First-principles data

Formula  Space group  System  Method  Remark  Result  experiment
hexagonal La2O3  -  substitutional barium on the lanthanum site, on 1 of 12 sublattice sites  DFT (PBE)  -  net μ_spin per cell 0.990 μB; maximum spin magnetic moment on a single atom 0.075 μB  -
rutile HfO2(001) surface  -  8.0 Å thick  SevenNet-l3i5 (machine-learned potential)  -  specific surface energy 1.91 J m⁻²  -
rhombohedral Y3AlO6  R3, No. 146  -  SevenNet-0 (machine-learned potential)  -  Hill-averaged shear modulus G_H 64.85 GPa; aggregate Young's modulus Y (VRH) 168.7 GPa; c11 268.8 GPa; c12 134.2 GPa; c13 87.38 GPa; c33 168.7 GPa  -
gray tin (Sn)  -  (110) surface plane, 9.5-Å-thick slab passivated with hydrogen  DFT (r2SCAN)  -  E_surf with the bulk solid and H2 molecules as reference states 0.494 J m⁻²  -
monoclinic ZrO2(001) surface  -  7.8 Å thick  HSE06@PBE  -  calculated energy band gap 5.77 eV  bulk ZrO2 (P21/c): band gap = 5.5 eV
monoclinic Hf3Ti3C2N4  Cm, No. 8  substitutional tin on the titanium site (next to 1 C and 5 N), on 1 of 9 sublattice sites  SevenNet-0 (machine-learned potential)  -  substitution energy 5.33 eV  -
TiSi2  -  (001) film, about 9 Å thick, with Ta for the outermost Ti  MS2  -  E_vac − E_F 4.18 eV  -
Al5As4Sb  R3m  -  DFT (PBEsol)  -  m_e* 0.32 m0  -
CsCl-type MgLi  -  -  DFT (PBEsol)  -  formation energy -0.07 eV/atom  -
Pt2GeSi  Pmc21  -  DFT (LDA)  doubtful: it includes the strain energy of another functional's geometry  formation energy -0.53 eV/atom  -
θ-Al2O3  C2/m  (100) surface, 5.8 Å film  DFT (LDA)  -  ionisation energy 7.22 eV  -
Ge4SSe3  Pm  Al substituting for Ge (site 4 of 4), 12.5% Al  DFT (LDA)  -  calculated gap between the highest occupied and lowest unoccupied levels 0.000 eV  -